Within DFT-LDA, MnS (R-3m, #166) is found to have a largest local spin magnetic moment μ_spin of 3.928 Bohr magnetons and a directionally averaged hole effective mass (harmonic mean) of 0.243 m₀. Experimentally, MnS (Fm-3m) has an ordered moment of 4.54 μB (for Mn, at 4.2 K, by neutron diffraction).

Within PBE0@PBE, GaAl3N4 (P3m1, #156) is found to have a calculated Eg of 5.38 eV. As measured, GaAl3N4 (alloy, P63mc) has a band gap of 5.2 eV (film, doped, 295 K, photoluminescence).

InBP2 (R3m, #160) was studied in GGA-PBE, where its cell parameter a equals 3.682 Å, its c-axis lattice parameter equals 18.91 Å, its crystallographic density Dx equals 4.210 g/cm^3, its mean distance to the closest neighbouring atom equals 2.136 Å, its shortest bond length from P to its first coordination sphere equals 1.943 Å and its largest P–ligand distance in the first coordination shell equals 2.209 Å.

Within PET-OMat-S (machine-learned potential), rock-salt GeSe is found to have a speed of sound (longitudinal, polycrystalline) of 4.052 km/s, a polycrystalline shear wave velocity of 2.395 km/s and a θD^el of 278.6 K.